First-principles data

PET-OMat-S (machine-learned potential) predicts that In2GaAs3 (space group I-4m2) has a volume of 28 Å³/atom.

DFT (PBEsol) predicts that tetragonal ordered Hf₀.₂₅Zr₀.₇₅O₂ (space group P4̄m2) has a volume of 11 Å³/atom.

PET-OMAD-S+D3(BJ) (machine-learned potential) gives BiSbTe3 (space group Pmc21) an energy of formation of -0.1 eV/atom.

DFT (PBE) gives B2 TiRu (remark: doubtful: it includes the strain energy of another functional's geometry) an energy of formation of -0.7 eV/atom. Experiment gives it a formation enthalpy of -154 kJ/mol, or -0.7981 eV/atom (calorimetry).

DFT (r2SCAN) gives SnGe2O6 (space group C2) a shortest distance from O to its first shell of neighbours of 1.737 Å and a longest distance from O to its first shell of neighbours of 1.949 Å.

MACE-MPA-0 (machine-learned potential) gives LuBiSc2O6 (space group R32) (remark: without LO-TO splitting) a top optical phonon of 651 cm-1.

DFT (PBE) predicts that trigonal SrMgCuBi₂ (space group P3m1) has a volume of 30 Å³/atom.

DFT (LDA) predicts that orthorhombic ordered Ta₀.₅Nb₀.₅P (space group Imm2) has an energy of formation of -1.1 eV/atom.

HSE06@PBE gives MgZnSi2N4 (space group Pc) a calculated smallest direct gap of 5.283 eV.

DFT (PBE) predicts that LaSnAlTiO6 (space group F-43m) (-1% uniaxial strain along [111]) has a volume of 12 Å³/atom.

DFT (PBE) predicts that wurtzite AlSb ((112̄0)-plane biaxial strain: -0.5%) has a lattice constant a of 4.382 Å, a lattice constant c of 7.196 Å, a density of 4.112 g/cm³, a mean distance to the nearest neighbour of 2.687 Å, a shortest distance from Al to its first shell of neighbours of 2.687 Å and a longest distance from Al to its first shell of neighbours of 2.697 Å. Measurements on unstrained AlSb (F-43m) find a density of 4.26 g/cm³ (300 K).

DFT (PBEsol) predicts that tetragonal Ba₂FeNbO₆ (space group P4/mmm) (at a pressure of 7.5 GPa) has a density of states within about 0.2 eV of the Fermi level of 0.270 states/eV per atom, a spin polarisation near the Fermi level of -39.78 % and a largest spin moment on one atom of 2.502 μB.